r2SCAN run on Pt4Si(112) surface [P4/nmm] finished: E_surf = 1.7 J/m²
r2SCAN run on SrZnSn2 [P2_1/m] finished: ΔHf = -0.5 eV atom⁻¹
r2SCAN run on fcc Ir [Fm-3m] finished: calculated band gap = 0.0 eV [measured: band gap = 0 eV (a metal, no gap)]
r²SCAN with spin-orbit coupling in second variation run on Mn2Pd3 [Cmmm] finished: r2SCAN m_orb at the site with the largest local moment = 0.005 μB
r2SCAN run on HfNi4As2(201) surface [P4_2/mnm], spin polarisation off finished: E_surf = 1.6 J/m²
r²SCAN+DMFT at 600 K, paramagnetic run on Sr2Ir3O8 [C2/m] finished: DMFT instantaneous local magnetic moment = 1.34 μB, DMFT local moment m_loc on long timescales = 0.40 μB, paramagnetic DMFT band gap = 0.0 eV
r2SCAN run on V3P(120) surface [P4_2/n] finished: E_surf = 2.5 J/m²
HSE06 run on Er2O2S [P-3m1] finished: theoretical density = 8.38 g/cc, energy relative to competing phases = -99 meV per atom [measured: density = 8.16 g/cm³ (X-ray)]
r2SCAN run on Zr2Mo2C3 [R-3m] finished: shear modulus = 132 GPa, E-modulus = 336 GPa
DD-r²SCANH with spin-orbit coupling run on SrZnSnSe4 [Ama2] finished: Eg^dir − Eg (DD-r2SCANH) = 0.07 eV
HSE06 run on Li3CaCuN2 [Imma] finished: calculated smallest direct band-gap energy Eg,dir = 1.32 eV
r2SCAN run on Zr3TiO8 [I-42m] finished: theoretical density = 5.61 g/cc, energy relative to competing phases = 22 meV per atom, crystal binding energy relative to isolated atoms = 7.32 eV atom⁻¹
r2SCAN run on Sc7Ni2Te2 [Imm2] (remark: the magnetic order is undecided) finished: magnetic moment per atom = 0.1 μ_B/atom
r2SCAN run on Fe2Ir [I4/mmm] finished: site magnetic moment (max.) = 3.13 μB, magnetisation μ0M = 2.08 T, absolute DOS spin polarization at EF = 40 %, min(E_non-FM) − EFM = 91 meV per magnetic atom
r2SCAN run on MnAlGe(111) surface [Fdd2] finished: E_surf = 1.1 J/m²
the RPA on the bulk modulus (on r²SCAN's orbitals) run on FeB-type LaCu finished: bulk modulus in the random-phase approximation = 55 GPa
HSE06 run on Gd3Te4 [I4/mmm] finished: calculated band gap = 0.0 eV
r2SCAN run on CdGa4P4S [R3m] finished: bulk modulus B0 = 81 GPa
r2SCAN run on ZnTiF6 [R-3] finished: theoretical density = 3.65 g/cc, crystal binding energy relative to isolated atoms = 4.71 eV atom⁻¹
r²SCAN+rVV10 run on SrBeF4 [P2_1/c] finished: volume per atom = 12 A^3/atom
r2SCAN run on Ca3Sn [Pnma] finished: ΔHf = -0.5 eV atom⁻¹
a fit to the RPA's screening (on r²SCAN's bands) run on ZnAlON [Pca2_1] finished: range-separation parameter μ = 1.39 Å⁻¹
r²SCAN+rVV10 run on 1T-VSe2 finished: ΔHf = -0.8 eV atom⁻¹
AFQMC on cohesion (against r²SCAN) run on xenotime YPO4 finished: AFQMC correction to the cohesive energy = 0.03 eV atom⁻¹